Calculated properties

r²SCAN+D3(BJ) run on YTaP2Cl2 [P-6m2] (remark: doubtful) finished: density of states within about 0.2 eV of the Fermi energy = 0.623 states/eV per atom
DFT (PBEsol) run on GaAl3P2As2 [Pm], +2.4% uniaxial strain along [001], other dimensions held (remark: without LO-TO splitting) finished: highest Γ-point phonon frequency = 400 1/cm
DFT (PBEsol) run on Hf2ZrTiO8 [Pmm2] finished: heat of formation = -3.44 eV/atom
r2SCAN meta-GGA run on Ge3C2Si [P63/mmc] finished: density of states within about 0.4 eV of the Fermi energy = 0.254 states/eV per atom
DFT (PBE) run on ordered Hf0.25Zr0.75O2 [I-42m], +1.5% biaxial strain in the (001) plane finished: unit-cell parameter a = 5.191 Å, lattice constant c = 10.48 Å, theoretical density = 6.820 g cm⁻³, mean distance to the closest neighbouring atom = 2.089 Å, relative change in the (001) interplanar spacing = -0.573 %
DFT (PBE) run on calcite-type GaBO3 [R-3c] finished: lowest optical phonon frequency at Γ (imaginary shown as negative) = 205.6 1/cm, relative permittivity ε_r (electronic contribution, averaged over directions) = 3.720, directionally averaged long-wavelength refractive index = 1.929, refractive index difference n_e − n_o = -0.117
RPBE run on GeTe, two-dimensional crystal, +3% biaxial strain in its plane finished: electron affinity = 3.50 eV
DFT-LDA run on CoPt2Ni [Cmmm], +2% biaxial strain in the (010) plane, other dimensions held finished: net spin moment = 0.82 μB/atom
PBE+U run on EuCu4Cd2In2 [P63/mmc] finished: unit-cell parameter a = 4.575 Å, lattice constant c = 20.75 Å
r2SCAN meta-GGA run on Mg2GeHfO6 [R3] (remark: doubtful) finished: harmonic average of the effective mass of holes over crystal directions = 1.668 m₀
r2SCAN meta-GGA run on LaRhGe3 [I4mm], -1% biaxial strain in the (001) plane finished: unit-cell parameter a = 4.392 Å, lattice constant c = 10.16 Å, theoretical density = 7.785 g cm⁻³, mean distance to the closest neighbouring atom = 2.580 Å, shortest center-to-vertex distance in the Ge coordination polyhedron = 2.410 Å, first-shell Ge bond distance (max.) = 2.726 Å; vs measured: unstrained LaRhGe3 (I4mm): a = 4.42, c = 10.046 Å (300 K, neutron powder diffraction)
DFT (PBE) run on cubic ScPb2TaO6 finished: average volume per atom = 13.8 Å³ per atom
DFT (PBE) run on MnGa2Se4 [I-42m], -2.4% biaxial strain in the (001) plane, other dimensions held finished: maximum local spin moment = 4.046 μB, E_strain = 9.908 meV per atom, ⟨σ_∥⟩ (tension positive) = -2.506 GPa; vs measured: unstrained MnGa2Se4 (I-4): ordered moment = 4.8 μB (for Mn, neutron powder diffraction at 4.2 and 3 K)
DFT (PBEsol) run on VNbO4 [P-421m], spins alternating (100) planes finished: theoretical density = 5.350 g cm⁻³, mean distance to the closest neighbouring atom = 1.957 Å
DFT (PBE) run on Sr2HfTiO6 [P4/mmm], -2.4% biaxial strain in the (001) plane finished: average volume per atom = 12.8 Å³ per atom
DFT-LDA run on Re2S3Te [P3m1] finished: heat of formation = -0.28 eV/atom